Simulation summary

crystal, space group, system, method, remark, result, expt.
Ga3BP4, P-43m, -, PBEsol, -, hole mass (harmonic mean over directions) 0.327 m_e; shear modulus (Hill average) 64.76 GPa; Young's modulus (Hill average) 159.6 GPa; highest zone-centre vibration of the computed cell 588.5 cm⁻¹; energy of mixing from BP and GaP in the F-43m structure 131.6 meV/atom; Poisson's ratio (Hill average) 0.233, -
Cu2O, Pn-3m, external pressure of 5 GPa, GW (G0W0@PBE), -, calculated band gap 1.1 eV, Cu2O (Pn-3m) at ambient pressure: band gap 2.2 eV (0 K)
MoWC, I41md, -, PBEsol, without LO-TO splitting, highest zone-center phonon frequency 743 cm⁻¹, -
TiY3N4, Pm-3m, -, PET-OMAD-S (machine-learned potential), -, shear modulus (Hill average) 139.6 GPa; Young's modulus (Hill average) 329.1 GPa; highest zone-centre vibration of the computed cell 511.1 cm⁻¹; Poisson's ratio (Hill average) 0.178; longitudinal speed of sound in a polycrystal 7.784 km/s; transverse speed of sound in a polycrystal 4.871 km/s, -
Li2O, Fm-3m, at 10 GPa, PET-OMAD-S (machine-learned potential), -, bulk modulus 116 GPa, Li2O (Fm-3m) at ambient pressure: bulk modulus 89 GPa (room temperature or extrapolated to static limit)
zinc-blende ZnS, F-43m, at 1.5 GPa, HSE06@PBE, -, calculated smallest direct gap 3.495 eV, "ZnS (sphalerite, F-43m) at ambient pressure: band gap 3.54 eV (298 K)"
AgIr3, Pm-3m, -, PET-OMAD-S (machine-learned potential), -, bulk modulus 273 GPa, -
ordered Ta0.5Nb0.5C, P4/mmm, -, r2SCAN, -, "resistivity times mean free path, ρλ (in the basal plane) 7.290 10⁻¹⁶ Ω m²; resistivity times mean free path, ρλ (along c) 7.152 10⁻¹⁶ Ω m²", -
D022 Ga3Ta, -, at the lattice parameters of TaAl3, PBEsol, doubtful, "mean Fermi velocity 3.615 10⁵ m/s; Drude plasma energy (mean over directions) 2.761 eV; Drude plasma energy (in the basal plane) 2.894 eV; resistivity times mean free path, ρλ (in the basal plane) 30.98 10⁻¹⁶ Ω m²", -
CsCl-type LiI, -, -, PBE+D3(BJ), doubtful: it includes the strain energy of another functional's geometry, energy relative to the rocksalt structure 295.4 meV/atom, -
Ti2ZrWN2, Amm2, -, r2SCAN, -, volume 13 Å³ per atom, -
Pt2Y, Fd-3m, at the lattice parameters of LaPt2, LDA+SOC, -, density of states within about 0.2 eV of the Fermi level 0.554 states/eV per atom, -
hexagonal ZnTe, P63mc, -, PBE, -, calculated smallest direct gap 1.142 eV, "ZnTe (P63mc): band gap 2.3 eV (nanostructure, micro-photoluminescence of single nanowires at room temperature)"
GaCu2Ti, Fm-3m, -, PBEsol, -, density of states within about 0.2 eV of the Fermi level 0.409 states/eV per atom; mean Fermi velocity 5.088 10⁵ m/s; shear modulus (Hill average) 50.82 GPa; Young's modulus (Hill average) 137.1 GPa; elastic constant C11 174.5 GPa; elastic constant C12 139.9 GPa, -
Ru3Al2Ti, P4/mmm, -, PBEsol, -, "resistivity times mean free path, ρλ (in the basal plane) 7.427 10⁻¹⁶ Ω m²; resistivity times mean free path, ρλ (along c) 7.964 10⁻¹⁶ Ω m²; Poisson's ratio (Hill average) 0.291; longitudinal speed of sound in a polycrystal 6.675 km/s; transverse speed of sound in a polycrystal 3.627 km/s; elastic Debye temperature 505.7 K", -
InB2N3, P3m1, -, PBEsol, -, elastic constant C13 115.8 GPa; elastic constant C33 678.8 GPa; elastic constant C44 96.96 GPa; Poisson's ratio (Hill average) 0.297; longitudinal speed of sound in a polycrystal 8.112 km/s; transverse speed of sound in a polycrystal 4.362 km/s, -